Calculated properties

half-Heusler TbNiSb (space group F4̄3m, #216) by HSE (remark: 4f levels left out) → calculated least direct gap 1.54 eV, calculated band gap with spin-orbit coupling 0.45 eV, calculated least direct gap with spin-orbit coupling 1.46 eV
CuNiF₅ (space group P1̄, #2) by HSE → calculated least direct gap 0.72 eV
LaTeBr (space group Pnma) by HSE → calculated least direct gap 1.33 eV, calculated band gap with spin-orbit coupling 1.10 eV, calculated least direct gap with spin-orbit coupling 1.10 eV
orthorhombic SiP2 (space group Pnma) by HSE → calculated least direct gap 2.02 eV, calculated band gap with spin-orbit coupling 2.00 eV; vs experiment: smallest direct gap = 2.26 eV (orthorhombic layered, polarisation-resolved reflectance contrast), optical gap = 2.06 eV (5.5 K, A-exciton photoluminescence)
NpBr₃F (space group Ima2, #46) by HSE → calculated least direct gap 2.50 eV
Sr2NpSe4 (space group Pbam) by HSE → calculated least direct gap 2.31 eV
NaNd4N2I7 (space group Pna21) by HSE (remark: 4f levels left out) → calculated least direct gap 3.60 eV, calculated band gap with spin-orbit coupling 3.42 eV, calculated least direct gap with spin-orbit coupling 3.43 eV
Tl₃SbS₃ (space group R3m, #160) by HSE → calculated least direct gap 1.93 eV, calculated band gap with spin-orbit coupling 1.58 eV, calculated least direct gap with spin-orbit coupling 1.82 eV; vs experiment: band gap = 1.78 eV (optical spectroscopy)